Calculated properties

* CsCuO (Cmcm): PBEsol calculated band gap 1.09 eV
* trigonal HfKCsF6 (#156), -2.4% equibiaxial strain in (0001): PBEsol energy relative to the unstrained structure 4.002 meV per atom, mean in-plane stress (negative in compression) -1.243 GPa
* orthorhombic Zr2PbBaO6 (#25), under uniaxial strain of -1.5% in the [001] direction: r²SCAN m_e* 0.69 m₀
* Na6CuCrF12 (R-3): r²SCAN magnetic moment 0.25 μB per atom
* trigonal GaScS3 (#156), at 1 gigapascals: HSEsol calculated lowest direct bandgap 2.338 eV
* orthorhombic Nb2V2PtO9 (#36): r²SCAN magnetic moment 0.00 μB per atom
* rhombohedral CoAuSe2 (#160): PBE N(E) within ~0.2 eV of E_F 0.851 states/eV per atom, mean Fermi velocity ⟨v_F⟩ 3.605 10⁵ m/s, elastic constant C11 83.09 GPa, elastic constant C12 110.7 GPa, elastic constant C13 63.68 GPa, elastic constant C33 124.5 GPa
* L10 TiGa (P4/mmm), +2.4% biaxial strain in the (001) plane, other dimensions held: PBEsol (remark: doubtful) mean in-plane stress (negative in compression) 5.964 GPa
* Cs3BiSbBr9 (P3m1), +3.38% shear strain between [11-20] and [1-100]: HSE06@PBE calculated band gap 2.75 eV
* monoclinic sodium nickel oxide: WC+U magnetic moment 0.25 μB per atom
* rhombohedral VWTiC2 (#160), +1.2% equibiaxial strain in (0001): PET-MAD-S 1.6 (machine-learned potential) cell volume per atom 11.3 Å³ per atom
* PdNi (R-3m), -0.75% biaxial strain in the (0001) plane: PBE magnetic moment 0.54 μB per atom
* trigonal ZrHfN2 (#164), under uniaxial strain of +1.5% in the [11-20] direction: PBEsol calculated band gap 0.00 eV
* tetragonal Zr2SrBaO6 (#123): r²SCAN m_e* 0.51 m₀
* rhombohedral AlGaIn2S6 (#146): PBE calculated band gap 1.00 eV
* 6H-zinc sulphide: r2SCAN0 calculated lowest direct bandgap 4.306 eV; vs experimental value: band gap = 3.84 eV (6H)
* hexagonal nickel arsenide (NiAs) (#194), wurtzite input cell: revPBE ΔE_f 0.14 eV atom⁻¹; vs experimental value: NiAs (hexagonal, P63/mmc): formation enthalpy = -72 kJ/mol (298 K)
* rhombohedral Zn2SSe (#160): HSE06@PBE calculated lowest direct bandgap 2.579 eV
* cubic tin nitride (Sn3N4) (#220): PBEsol crystal density 6.688 g/cm³, nearest-neighbor distance averaged over all atoms 2.059 Å, a-axis lattice constant 7.425 Å, closest interatomic contact involving tin 2.059 Å; vs experimental value: Sn3N4 (γ, spinel, Fd-3m): density = 7.42 g/cm³
* monoclinic Sn2GeSi5 (#8), under uniaxial strain of +0.8% in the [001] direction: GFN1-xTB (tight binding) cell volume per atom 24.4 Å³ per atom
* tetragonal SnSi4Ge5 (#82), under uniaxial strain of +1% in the [100] direction: GLLB-SC harmonic average of the effective mass of holes over crystal directions 0.151 m₀
* NaOH (Pbcm), +0.75% biaxial strain in the (010) plane: PBE m_e* 0.43 m₀
* rhombohedral In3Y2N5 (#166): MACE-MPA-0 (machine-learned potential) (remark: without LO-TO splitting) highest Γ-point phonon frequency 482 cm-1
* trigonal Mo2S3Se (#156), (0001) in-plane biaxial strain of +3%, no out-of-plane cell relaxation: PBE+D3(BJ) nearest-neighbor distance averaged over all atoms 2.444 Å, shortest Se–X distance (X in the first shell) 2.537 Å, longest Se–neighbour distance in the first coordination sphere 2.537 Å
* cubic Laves phase Ni2Ca, at 1.5 gigapascals: PBE+SOC calculated band gap 0.00 eV; vs experimental value: Ni2Ca (Fd-3m) at ambient pressure: band gap = 0 eV (a metal, no gap)
* rhombohedral Sn2ZnCdO6 (#146): LDA m_e* 0.19 m₀
* orthorhombic lead metastannate (PbSnO3) (#38): LAK cell volume per atom 14.0 Å³ per atom; vs experimental value: PbSnO3 (Fd-3m): volume = 15.39 Å³/atom (diffraction)
* Ag3Au5 (I4/mmm): PBEsol cell volume per atom 16.8 Å³ per atom
* Hf3SnS8 (P-3m1), +2% biaxial strain in the (0001) plane: PBE+D3(BJ) cell volume per atom 22.4 Å³ per atom
* B2 ruthenium aluminide, [001] axis strained by +1.6%, remaining dimensions unchanged: PBE calculated band gap 0.00 eV; vs experimental value: unstrained RuAl (Pm-3m): band gap = 0 eV (metallic, no gap)
* monoclinic WC3O8 (#5): LDA frequency of the lowest Γ-point optical mode (negative values denote imaginary frequencies) 133.5 cm-1
* monoclinic AlNa3P2 (#15): r²SCAN a-axis lattice constant 9.018 Å, lattice parameter b 13.16 Å, unit cell dimension c 5.989 Å, crystal density 1.973 g/cm³, nearest-neighbor distance averaged over all atoms 2.630 Å, β (conventional cell) 131.6 deg; vs experimental value: AlNa3P2 (orthorhombic, Ibam): density = 1.94 g/cm³ (calculated from X-ray cell)